We ran DFT-PBEsol on Cu2SeP (R-3m) and found that its density is 6.643 g/cm³, its mean distance to the nearest neighbour is 2.418 Å, its lattice constant a is 3.538 Å, its lattice constant c is 16.40 Å and its mean distance from the Cu site to its 6 nearest neighbours is 2.461 Å.
We ran rev-vdW-DF2 on MoZrTe4 (P-6m2) and found that its density is 7.012 g/cm³, its mean distance to the nearest neighbour is 2.823 Å, its lattice constant a is 3.699 Å, its lattice constant c is 13.94 Å and its mean distance from the Zr site to its 6 nearest neighbours is 2.883 Å.
We ran DFT-PBEsol on GeHfO3 (Pm-3m) and found that its density is 7.458 g/cm³, its mean distance to the nearest neighbour is 2.195 Å, its lattice constant a is 4.053 Å and its mean distance from the Hf site to its 6 nearest neighbours is 2.027 Å.
We ran DFT-PBE on calcite-type InBO3 and found that its density is 5.294 g/cm³, its mean distance to the nearest neighbour is 1.550 Å, its lattice constant a is 4.896 Å, its lattice constant c is 15.74 Å and its mean distance from the In site to its 6 nearest neighbours is 2.201 Å. In the lab, it shows a = 4.818, c = 15.429 Å (X-ray diffraction at ambient conditions).
When B2 MnRh (+2% biaxial strain in the (001) plane) is calculated with DFT-PBEsol, the density is 9.659 g/cm³, the mean distance to the nearest neighbour is 2.603 Å, the shortest distance from Rh to its first shell of neighbours is 2.603 Å, the longest distance from Rh to its first shell of neighbours is 2.603 Å and the strain normal to the (001) plane is -2.193 %.
When rock-salt NaH is calculated with DFT-PBEsol, the density is 1.449 g/cm³, the mean distance to the nearest neighbour is 2.396 Å, the lattice constant a is 4.791 Å and the mean distance from the Na site to its 6 nearest neighbours is 2.396 Å. Experimentally, NaH (Fm-3m) has a density of 1.396 g/cm³ (rock-salt) and a = 4.88 Å (rock salt, X-ray diffraction).
When K2NiF4-type Ca2SiO4 is calculated with DFT-r2SCAN, the density is 3.842 g/cm³, the mean distance to the nearest neighbour is 1.945 Å, the lattice constant a is 3.570 Å, the lattice constant c is 11.68 Å and the shortest distance from Ca to another atom is 2.320 Å. Experiment gives Ca2SiO4 (I4/mmm) a = 3.564, c = 11.66 Å (K2NiF4 type, synthesized at 22-26 GPa, powder X-ray diffraction). Experiment gives Ca2SiO4 (β, P21/c) a density of 3.3 g/cm³.
We ran DFT-PBEsol on cubic ZrN (+2.4% biaxial strain in the (001) plane) and found that its density is 7.128 g/cm³, its mean distance to the nearest neighbour is 2.257 Å, its shortest distance from Zr to its first shell of neighbours is 2.257 Å, its longest distance from Zr to its first shell of neighbours is 2.331 Å and its strain normal to the (001) plane is -0.859 %. Measurements on unstrained ZrN (fcc, Fm-3m) find a density of 7.32 g/cm³.
When MnFe2Pd (P-6m2) is calculated with DFT-PBE (remark: doubtful), the density is 9.208 g/cm³, the mean distance to the nearest neighbour is 2.509 Å, the lattice constant a is 2.608 Å, the lattice constant c is 8.359 Å and the mean distance from the Pd site to its 12 nearest neighbours is 2.643 Å.
We ran PBE+D3(BJ) on ZnSiN2 (P-6m2) and found that its density is 4.374 g/cm³, its mean distance to the nearest neighbour is 1.812 Å, its lattice constant a is 3.138 Å, its lattice constant c is 5.408 Å and its mean distance from the Si site to its 3 nearest neighbours is 1.812 Å.
We ran DFT-PBE on LuIn2N3 (Immm) and found that its density is 9.287 g/cm³, its mean distance to the nearest neighbour is 2.347 Å, its lattice constant a is 3.356 Å, its lattice constant b is 4.799 Å, its lattice constant c is 9.915 Å and its mean distance from the In site to its 6 nearest neighbours is 2.368 Å.
We ran DFT-PBE on ordered Al0.75Ga0.25N (P3m1) and found that its density is 3.931 g/cm³, its mean distance to the nearest neighbour is 1.914 Å, its lattice constant a is 3.150 Å, its lattice constant c is 20.32 Å and its mean distance from the Ga site to its first shell of neighbours is 1.941 Å.
We ran DFT-PBE on Sn2Hg2Se3Te (Pmmm) and found that its density is 7.631 g/cm³, its mean distance to the nearest neighbour is 2.945 Å, its lattice constant a is 4.271 Å, its lattice constant b is 5.922 Å, its lattice constant c is 8.630 Å and its mean distance from the Hg site to its 6 nearest neighbours is 3.012 Å.
We ran PBE+D3(BJ) on GaB5N4P2 (P3m1) and found that its density is 3.037 g/cm³, its mean distance to the nearest neighbour is 1.671 Å, its lattice constant a is 2.640 Å, its lattice constant c is 21.90 Å and its mean distance from the Ga site to its 3 nearest neighbours is 1.849 Å.
We ran DFT-PBEsol on LuY (R-3m) and found that its density is 7.569 g/cm³, its mean distance to the nearest neighbour is 3.444 Å, its lattice constant a is 3.449 Å, its lattice constant c is 16.86 Å and its shortest distance from Lu to another atom is 3.444 Å.
When LuAlS3 (C2/m) is calculated with DFT-PBE, the density is 4.698 g/cm³, the mean distance to the nearest neighbour is 2.450 Å, the lattice constant a is 13.48 Å, the lattice constant b is 3.766 Å, the lattice constant c is 8.634 Å and the β of the conventional cell is 106.0 °.